compound & symmetry & case & functional & remark & result & experimental value \\
\hline
trigonal Ga4GeTe7 & P-3m1 & uniaxial [1-100] strain of -2% & rev-vdW-DF2 & - & average Poisson strain 1.264 % & - \\
orthorhombic Cd2S3Sr & Cmmm & - & PET-OMat-S (machine-learned potential) & - & lowest Γ-point phonon frequency excluding acoustic modes (imaginary reported as negative) -79.86 1/cm & - \\
MoReSe4 & P-6m2 & - & rev-vdW-DF2 & - & a 3.306 Å; length of lattice vector c 12.85 Å; density 8.166 g/cm^3; ⟨dNN⟩ 2.537 Å & - \\
YGa2AlN4 & R3m & - & SevenNet-l3i5 (machine-learned potential) & without LO-TO splitting & highest optical phonon frequency at Γ 687 1/cm & - \\
trigonal BiCuP2Se6 & P-31c & uniaxial [11-20] strain of -0.75% & PBE+D3(BJ) & - & a 6.527 Å; length of lattice vector c 12.95 Å; density 5.651 g/cm^3; ⟨dNN⟩ 2.329 Å; minimum first-shell coordination distance d_min of P 2.212 Å; longest P bond length in the first coordination shell 2.270 Å & unstrained BiCuP2Se6 (P-31c): a = 6.541, c = 13.263 Å (293 K, diffraction) \\
trigonal Co3NiPt & P3m1 & in the PtNiAl3 lattice & AM05 & - & calculated bandgap energy 0.00 eV & - \\
rock-salt CsCl & Fm-3m & at 4 GPa & GW (G0W0@PBE) & - & calculated bandgap energy 7.60 eV & CsCl (Pm-3m) at ambient pressure: band gap = 8.3 eV \\
orthorhombic GeSiSn & Pmm2 & - & r2SCAN meta-GGA & - & D(E) averaged from about 0.4 eV below to about 0.4 eV above EF 0.071 states/eV per atom & - \\
rhombohedral In2NS & R-3m & - & PET-OMat-S (machine-learned potential) & without LO-TO splitting & highest optical phonon frequency at Γ 206 1/cm & - \\
trigonal Al2AsGa6P7 & P3m1 & under biaxial strain of +1.5% in the (0001) plane & r2SCAN meta-GGA & - & me* 0.19 mₑ & - \\
orthorhombic CaO5PbSTi2 & Amm2 & external pressure of 10 GPa & DFT (PBE) & - & longest Ti bond length in the first coordination shell 1.917 Å; (V − V0)/V0 -9.543 % & - \\
Cu & - & - & WC & - & bulk modulus 177 GPa & bulk modulus = 140 GPa (293 K, soft) \\
WMoC & I-4m2 & -1.6% uniaxial strain along [110] & DFT (PBEsol) & - & average Poisson strain 0.467 % & - \\
triclinic Ag2Ge4Ni5O14 & P-1 & - & PBE+U & - & largest on-site spin moment 1.800 μB & - \\
CdHgSTe & P3m1 & -0.5% biaxial strain in the (0001) plane & vdW-DF-C09 & without LO-TO splitting & highest optical phonon frequency at Γ 267 1/cm & - \\
rhombohedral LiS2Sc & R-3m & under biaxial strain of -2% in the (0001) plane & PET-OMAD-S+D3(BJ) (machine-learned potential) & without LO-TO splitting & highest optical phonon frequency at Γ 394 1/cm & - \\
orthorhombic BBiMnO4 & Cmce & - & r2SCAN meta-GGA & - & magnetic moment per atom 0.00 Bohr magnetons per atom & - \\
wurtzite MgTe & P63mc & under biaxial strain of +2% in the (11-20) plane & SCAN & - & average volume per atom 34.3 A^3/atom & unstrained MgTe (P63mc): volume = 32.42 Å³/atom (diffraction) \\
monoclinic Al2As2InP & Cm & - & DFT (PBEsol) & - & a 13.45 Å; b-axis length 4.052 Å; length of lattice vector c 5.739 Å; density 4.100 g/cm^3; ⟨dNN⟩ 2.434 Å; β (conventional cell) 115.1 degrees & - \\
tetragonal HfO4V & I41md & - & PBE+U & - & magnetic moment per atom 0.17 Bohr magnetons per atom & - \\
orthorhombic AlIn2N3 & Cmc21 & - & revPBE+D3(BJ) & - & directional harmonic mean hole mass ⟨1/mh*⟩⁻¹ 0.382 mₑ & - \\
CdHgTe2 & P3m1 & - & Stillinger-Weber (force field) & - & average volume per atom 33.8 A^3/atom & - \\
GaAl6N7 & R3m & - & PBE+D3 & - & average volume per atom 10.7 A^3/atom & - \\
hexagonal GaIn2Te6Y & P-6m2 & - & DFT (PBEsol) & - & average volume per atom 34.1 A^3/atom & - \\